When D019 Ti₃In (+1% [11̄00] uniaxial strain, lateral dimensions fixed) is calculated with r²SCAN, the mean nearest-neighbour distance is 2.927 Å, the shortest In nearest-neighbour distance is 2.942 Å and the longest center-to-vertex distance in the In coordination polyhedron is 2.977 Å.

We ran r2SCAN+rVV10 on HfWSeTe3 (Pm) and found that its enthalpy of formation is -0.49 eV atom⁻¹.

When SrHfPb₂O₆ (P4mm, No. 99) is calculated with AM05, the theoretical band-gap energy is 0.75 eV.

When CaPdPO₆ (P312, No. 149) ((0001) biaxial strain, ε = -2.4%) is calculated with GGA-PBEsol, the atomic volume is 11.1 Å^3/atom.

We ran PET-MAD-S 1.6+D3(BJ) (machine-learned potential) on C₁₄H₁₄N₄O₆ (P1̄, No. 2) (uniaxial [100] strain of -1.5%) and found that its lowest optical-branch frequency at the BZ center (negative for an imaginary mode) is 48.59 cm⁻¹.

When Li₂AgTaSeS₃ (Cm, No. 8) (Cm ordering, 50% unlike pairs) is calculated with TM (remark: doubtful: it includes the strain energy of another functional's geometry), the total energy with respect to the Cm configuration with 100% unlike-atom pairs is 192.8 meV/atom.

When Ba₃In₄O₉ (R32, No. 155) is calculated with EV93, the theoretical band-gap energy is 2.10 eV.

We ran SCAN+rVV10 on L12 FePt₃ (Pm3̄m, No. 221) ((001) biaxial strain, ε = +1.6%) (remark: not the ground state) and found that its D(E) averaged from about 0.2 eV below to about 0.2 eV above E_F is 0.806 states/eV per atom, its average v_F is 4.166 10⁵ m/s, its spin polarization around the Fermi energy is -19.85 %, its maximum local spin moment is 3.521 μ_B, its energy relative to the unstrained structure is 6.927 meV/atom and its direction-averaged in-plane stress σ_ip (positive for tension) is 4.715 GPa. Measurements on unstrained FePt3 (Cu3Au type, Pm-3m) find an ordered moment of 3.3 μB (for Fe, atomically ordered, neutron diffraction).

We ran GGA-PBEsol on ZrTaAg8 (C2/m) and found that its density ρ is 11.03 g/cm3, its mean nearest-neighbour distance is 2.832 Å, its lattice parameter a is 5.071 Å, its cell length b is 14.33 Å, its unit-cell parameter c is 5.067 Å and its conventional unit-cell parameter β is 111.9 °.

We ran HSE on AlB3As4 (R3m) and found that its lattice parameter a is 3.511 Å, its unit-cell parameter c is 35.27 Å, its density ρ is 4.751 g/cm3, its mean nearest-neighbour distance is 2.107 Å, its shortest As nearest-neighbour distance is 2.069 Å and its longest center-to-vertex distance in the As coordination polyhedron is 2.305 Å.

We ran GGA-PBEsol on BaVP2 (P4/nmm) and found that its density ρ is 4.546 g/cm3, its mean nearest-neighbour distance is 2.492 Å, its lattice parameter a is 4.563 Å, its unit-cell parameter c is 8.780 Å and its V-site bond length averaged over the 5 nearest neighbours is 2.342 Å.

When BaSc2Se4O12 (P-1) is calculated with MACE-MPA-0 (machine-learned potential), the bulk elastic modulus is 38 GPa.

We ran GGA-PBEsol on Ca2GeS4 (P21/m) and found that its atomic volume is 22.1 Å^3/atom.

We ran GW (G0W0@PBEsol) on Pb₂SeTe (Pmn2₁, No. 31) and found that its theoretical band-gap energy is 0.84 eV. Experiment gives PbSe0.5Te0.5 (alloy, Fm-3m) a band gap of 0.3 eV (300 K, optical gap).

When Co₂Cu₂Ni₃ (R3m, No. 160) is calculated with SevenNet-l3i5 (machine-learned potential), the lowest optical-branch frequency at the BZ center (negative for an imaginary mode) is 55.55 cm⁻¹.

When NaErO₂ (I4₁/amd, No. 141) is calculated with MACE-MPA-0 (machine-learned potential), the C44 is 62.53 GPa, the isotropic Poisson ratio (VRH) is 0.241, the longitudinal wave velocity of the polycrystalline aggregate is 5.162 km/s, the v_t (polycrystal) is 3.015 km/s and the Debye temperature Θ_D from the average sound velocity is 416.9 K.